First-principles data

## tetragonal GeSi3C4 (P-4m2, no. 115), +3% uniaxial strain along [001], other dimensions held
HISS results
computed band gap: 2.6 eV

## Ag (Fm-3m), +3% biaxial strain in the (111) plane
HSE06 results
computed band gap: 0.0 eV
experiment: unstrained Ag (Fm-3m): band gap = 0 eV (a metal, no gap)

## Bi5SbWO12 (P1)
HSE06 results
computed band gap: 3.2 eV

## V5Pd (Cmmm), at 1.5 GPa
MS-PBEl results
computed band gap: 0.0 eV

## cubic double perovskite strontium aluminum tantalate
DSH results
computed band gap: 6.3 eV

## tetragonal B3N2P (I-4m2, no. 119), +1.5% biaxial strain in the (110) plane, other dimensions held
DD-r²SCANH results
computed band gap: 2.3 eV

## orthorhombic CuPt2W (Pmmm, no. 47), on the lattice of WRh2Cu
HSE06 results
computed band gap: 0.0 eV

## monoclinic Cd2ZnC3N6 (C2/m, no. 12)
optB88-vdW results
computed band gap: 2.2 eV